As measured, bulk TaNO (P21/c) has a band gap of 2.5 eV (approximate value). HSE06@PBE gives a (010) slab of baddeleyite-type TaNO (film thickness 5.1 Å) a calculated energy band gap of 1.79 eV.
HSE06 gives ordered Ge1.5SnSi0.5N4 in Pm a calculated energy band gap of 2.57 eV.
B3LYP predicts that La3YN4 in Pm-3m has a calculated energy band gap of 1.19 eV.
PBEsol gives the (100) surface of MgCdZn3Se5 in Imm2 (6.1 Å film) a calculated energy band gap of 1.67 eV.
As measured, PtS2 (1T layered, P-3m1) has a band gap of 1.03 eV (few layers, film, 3.8 nm, 77 K, STS). PBE gives a two-dimensional crystal of PtS2 in P-3m1 (4 layers thick) a calculated energy band gap of 0.45 eV.
PBE gives a (100) slab of CSi2 in Imma (film thickness 7.7 Å) a calculated energy band gap of 0.00 eV.
r²SCAN predicts that LiAgBa2F6 in Fm-3m has a calculated energy band gap of 3.29 eV.
HSE06@PBE gives alpha-cristobalite-like CO2 in P41212 a calculated energy band gap of 8.97 eV.
HSE06@PBE gives a (110) slab of chalcopyrite MgSnP2 (film thickness 8.4 Å) a calculated energy band gap of 1.80 eV.
When Si0.5Ge0.5 (alloy, amorphous) is measured, the optical gap is 1.43 eV (film, hydrogenated a-Si,Ge:H, about 50 at.% Ge, magnetron sputtered, Tauc plot). HSE06@PBE gives a (11-20) slab of wurtzite Si0.5Ge0.5 in P6_3mc (11.9 Å slab, dangling bonds saturated with H) a calculated energy band gap of 1.74 eV.
PBE gives a (001) slab of NbW2 in I4/mmm (film thickness 14.5 Å) a calculated energy band gap of 0.00 eV.
HSE06 gives ordered Cs0.5K1.5Ag2TiTe4 in Amm2 a calculated energy band gap of 1.50 eV.
Measurements on Bi2Te3 (R-3m) find a band gap of 0.13 eV (tetradymite-type, 300 K). LDA gives Bi2Te3 in R-3m a calculated energy band gap of 0.17 eV.
PBEsol gives the (11-20) surface of GaAl2PAs2 in P3m1 (7.9 Å film) a calculated energy band gap of 1.05 eV.
In the lab, ZnS0.5Te0.5 (alloy) shows a band gap of 2.36 eV. GLLB-SC gives ordered ZnS0.5Te0.5 in P-4m2 a calculated energy band gap of 1.83 eV.
PBEsol0 predicts that Cd2Zn4S3Se3 in Cm has a calculated energy band gap of 2.67 eV.
r²SCAN+SOC predicts that Hf2TiC3 in I4/mmm has a calculated energy band gap of 0.00 eV.
r²SCAN+rVV10 gives Hf2Sn3S5Se5 in P3m1 a calculated energy band gap of 0.75 eV.
r²SCAN+D3(BJ) predicts that ordered W0.75Mo0.25Se0.75S0.75Te0.5 in Pm has a calculated energy band gap of 0.64 eV.
Experiment gives bulk FeB4 (Pnnm) a band gap of 0 eV (a metal, no gap). LDA predicts that a (010) slab of oP10-FeB4 (film thickness 10.6 Å) (remark: doubtful) has a calculated energy band gap of 0.00 eV.
PBE gives a sheet of Sn3SeS2O3 a calculated energy band gap of 1.57 eV.
PBE predicts that a (110) slab of inverse Heusler Mn2RuSi in F-43m (film thickness 4.1 Å) has a calculated energy band gap of 0.00 eV.
HSE06@PBE predicts that ordered Al0.25Ga0.75P0.25As0.75 in Pm has a calculated energy band gap of 1.81 eV.
HSE03 gives a two-dimensional crystal of TiPS3 in R-3 (1 ML) a calculated energy band gap of 0.00 eV.
HSE06 gives a (10-10) slab of ordered ScIn0.5Ga0.5O3 in P-3m1 (film thickness 8.7 Å) a calculated energy band gap of 3.45 eV.
As measured, bulk FeB (Pnma) has a band gap of 0 eV (a metal, no gap). LDA (VWN) predicts that a (001) slab of FeB in Pnma (film thickness 9.9 Å) has a calculated energy band gap of 0.00 eV.
HSE06@PBE gives Ga2AlP3 in Imm2 a calculated energy band gap of 2.33 eV.
SCAN gives ScAuGe in F-43m a calculated energy band gap of 0.53 eV.
rev-vdW-DF2 gives CoCl3 in P6_3/mcm a calculated energy band gap of 0.85 eV.
HSE06 gives ordered Ge0.75Sn0.25 in P-3m1 (remark: doubtful: the step to a band edge, which was taken from another method's bands, may not hold here) a calculated energy band gap of 0.00 eV.
PBEsol predicts that ordered Hf0.25Zr0.25Ti0.5O2 in Cm has a calculated energy band gap of 2.77 eV.
Experiment gives bulk MgTiO3 (R-3) a band gap of 3.7 eV (298 K). r²SCAN gives a (11-20) slab of geikielite (MgTiO3) (film thickness 7.6 Å) a calculated energy band gap of 3.15 eV.